TaAl3 (Pm-3m) | r2SCAN+rVV10 | volume: 15.6 Å³/atom [experimental value: TaAl3 (I4/mmm): volume 15.75 Å³/atom (293 K, diffraction)]
ordered AlAs0.8Sb0.2 (I-4m2) | GFN1-xTB (tight binding) | volume: 22.4 Å³/atom
In3BN4 (P-43m) | PET-OMat-S (machine-learned potential) | volume: 12.8 Å³/atom
W5Nb4 (C2/m) | MACE-MPA-0 (machine-learned potential) | volume: 16.9 Å³/atom
ordered Hf0.5Zr0.25Ti0.25O2 (I-42m) | PET-OMat-S (machine-learned potential) | volume: 11.2 Å³/atom
GaAlBP3 (C2221) | LDA | volume: 16.5 Å³/atom
RuPtO4 (Cmmm), -2.4% biaxial strain in the (001) plane | HSE06 | volume: 10.1 Å³/atom
Pb4SnTe5 (R-3m), -1% biaxial strain in the (0001) plane | PBEsol | volume: 32.6 Å³/atom
Ta2V3Mn (R-3m) | PBEsol | volume: 14.1 Å³/atom
TaMoNiAl (F-43m) | SOGGA11 | volume: 15.2 Å³/atom
Hf4CN (Cmmm) | AM05 | volume: 15.4 Å³/atom
wurtzite BeS (P63mc), -0.75% biaxial strain in the (11-20) plane | r²SCAN | volume: 14.3 Å³/atom